NbTiSr$_{2}$O$_{6}$ (#123), (001) in-plane biaxial strain of -1.5% / MACE-MPA-0 (machine-learned potential) / lowest optical-branch frequency at the BZ center (negative for an imaginary mode): -108.6 cm^-1
Al$_{2}$In$_{3}$P$_{5}$ (#119), (001) in-plane biaxial strain of -1% / r2SCAN+D4 / electron effective mass: 0.26 m0
MnLaSi$_{2}$ (#63), (100) in-plane biaxial strain of -2% / DFT (PBEsol) / longest La–neighbour distance in the first coordination sphere: 3.310 Å / (100) out-of-plane strain: 1.801 %
MoTiTe$_{4}$ (#187) / rev-vdW-DF2 / lattice parameter a: 3.636 Å / c: 13.80 Å / crystallographic density D$_{x}$: 6.875 g/cm³ / ⟨d$_{NN}$⟩: 2.761 Å / minimum first-shell coordination distance d$_{min}$ of Mo: 2.754 Å / longest Mo–neighbour distance in the first coordination sphere: 2.754 Å
trigonal Ge$_{2}$Bi$_{2}$Te$_{5}$, ε$_{biax}$ = -1.5% in the (0001) plane, all other strains zero / HSE06@PBE / calculated smallest direct gap: 0.922 eV
CIPSe (#163), (0001) in-plane biaxial strain of +1.5% / GLLB-SC / calculated energy gap: 0.93 eV
InSe, sheet / DFT (PBE) / electron affinity χ: 4.67 eV
BiMnSbSe$_{4}$, 2D form / DFT (PBEsol) / electron affinity χ: 4.55 eV
α-BiB3O6 (C2) / GW (G0W0 from PBE) / calculated energy gap: 5.78 eV [expt.: band gap 4.55 eV (single crystal)]
tin disulfide (#136) / MACE-MPA-0 (machine-learned potential) / lowest optical-branch frequency at the BZ center (negative for an imaginary mode): -49.65 cm^-1
AuCu3-type Bi$_{3}$La / RPBE / mean atomic volume: 32.6 Å^3/atom
PbSn$_{2}$SeTe$_{2}$ (#164) / DFT (PBEsol) (remark: doubtful: the gap is so narrow that the bands may be crossed or inverted) / calculated energy gap: 0.05 eV
Zr$_{2}$HfSiN$_{2}$ (#38) / DFT (PBEsol) / crystallographic density D$_{x}$: 6.973 g/cm³ / ⟨d$_{NN}$⟩: 2.237 Å / lattice parameter a: 3.189 Å / b-axis lattice constant: 5.916 Å / c: 10.53 Å / average distance from the Si site to its 3 nearest neighbors: 2.890 Å
YN (Fm-3m), on the lattice of ScN / DFT (PBE) / Hill-averaged shear modulus G$_{H}$: 191.0 GPa / polycrystalline Young's modulus (Hill): 494.5 GPa / elastic constant C$_{11}$: 865.5 GPa / elastic constant C$_{12}$: 170.0 GPa / elastic constant C$_{44}$: 124.8 GPa / polycrystalline Poisson's ratio ν (Hill average): 0.295
PtPd$_{2}$Co (#10), lattice parameters set to CoPd$_{2}$Ni values / optB88-vdW / electronic density of states near the Fermi level (within about 0.2 eV): 1.225 states/eV per atom / Fermi-surface average of v$_{F}$: 3.064 10⁵ m/s / spin polarization near the Fermi level: -51.47 % / maximum site-projected spin moment: 1.884 μB
NbN (P63mc) / DFT (PBEsol) / electronic density of states near the Fermi level (within about 0.2 eV): 0.292 states/eV per atom / Fermi-surface average of v$_{F}$: 3.277 10⁵ m/s